First-principles data

cubic calcium fluoride (CaF2) in No. 225 by PBE+D3 → volume per atom 14 Å³/atom [experimental value: volume 13.59 Å³/atom (diffraction)]
trigonal Sn2Si4C5Ge in No. 156, ε_biax = +3.6% in the (10-10) plane by SevenNet-0 (machine-learned potential) → volume per atom 15 Å³/atom
orthorhombic vanadium niobium tantalum carbide V2NbTa2C5 in No. 44 by r2SCAN → volume per atom 10 Å³/atom
Na4Br3Cl in Pm-3m by PBE → volume per atom 26 Å³/atom
Al4Se3S in P3m1, +0.8% biaxial strain in the (0001) plane by PBE+D3(BJ) → volume per atom 24 Å³/atom
monoclinic Zr2TiGeO8 in No. 8, under an applied pressure of 20 GPa by PBEsol → volume per atom 12 Å³/atom
In2Ga2As3Sb in P3m1 by GFN1-xTB (tight binding) → volume per atom 27 Å³/atom
trigonal oxygen (O) in No. 154 by PET-MAD-S 1.6+D3(BJ) (machine-learned potential) → volume per atom 11 Å³/atom
monoclinic CdSnSi2O7 in No. 5 by PBE → volume per atom 12 Å³/atom
monoclinic zirconium molybdenum nitride ZrMo5N6 in No. 12 by r²SCAN+rVV10 → volume per atom 10 Å³/atom
Ti2CN in Pmmn, +1.6% uniaxial strain along [010] by GFN1-xTB (tight binding) → volume per atom 10 Å³/atom
monoclinic Ga5As4Sb in No. 8, uniaxially strained by -1.5% along [010] by PET-OMat-S (machine-learned potential) → volume per atom 25 Å³/atom
MgZnGe2O6 in R3 by PBEsol → volume per atom 10 Å³/atom
Na2Co2SeO6 in C2/m by PBE+U → volume per atom 12 Å³/atom
monoclinic cobalt platinum silicide CoPt3Si4 in No. 6 by PBE → volume per atom 15 Å³/atom
FeSi-type ruthenium monosilicide in No. 198 by MACE-MPA-0 (machine-learned potential) → volume per atom 13 Å³/atom